Computed values

According to PBE+U, Rb3Mn2CoF9 (rubidium manganese cobalt fluoride) (P63/mmc) has a volume per atom of 16.1 Å3/atom.

According to PBE, In2GaAlO6 (indium gallium aluminum oxide) (Cm) (under uniaxial strain of -1.2% in the [100] direction) has a volume per atom of 12.0 Å3/atom.

At the MACE-MPA-0 (machine-learned potential) level, CaLaAlO4 (calcium lanthanum aluminum oxide) (I4mm) shows a volume per atom of 12.3 Å3/atom.

At the GFN1-xTB (tight binding) level, boron nitride (BN) (P-6m2) shows a volume per atom of 9.3 Å3/atom. When BN (F-43m) is measured, the volume is 5.91 Å³/atom (diffraction).

At the PET-OMat-S (machine-learned potential) level, TaWN2 (tantalum tungsten nitride) (P3m1) (under uniaxial strain of +2% in the [0001] direction) shows a volume per atom of 12.5 Å3/atom.

At the SevenNet-0 (machine-learned potential) level, TaMnNiAl intermetallic (F-43m) shows a volume per atom of 13.5 Å3/atom.

According to CHGNet 0.3.0 (machine-learned potential), FeNiB2 (iron nickel boride) (Pmn21) (under uniaxial strain of +1.5% in the [100] direction) has a volume per atom of 8.0 Å3/atom.

At the CHGNet 0.3.0+D3(BJ) (machine-learned potential) level, Ga2ScN3 (gallium scandium nitride) (P63mc) (under uniaxial strain of +0.8% in the [11-20] direction) shows a volume per atom of 12.4 Å3/atom.

According to LDA, Li6NiCl8 (Fm-3m) has a volume per atom of 16.1 Å3/atom.

According to PBEsol, HfZrSe4 (hafnium zirconium selenide) (I-4m2) (under uniaxial strain of +3% in the [001] direction) has a volume per atom of 26.0 Å3/atom.

According to PBEsol, SrPbTi2O6 (strontium lead titanium oxide) (Fm-3m) (ε_biax = -1% in the (001) plane) has a volume per atom of 11.8 Å3/atom.

At the PBE level, WC-type molybdenum mononitride (P-6m2) shows a volume per atom of 10.1 Å3/atom. As measured, MoN (P63mc) has a volume of 10.01 Å³/atom (diffraction).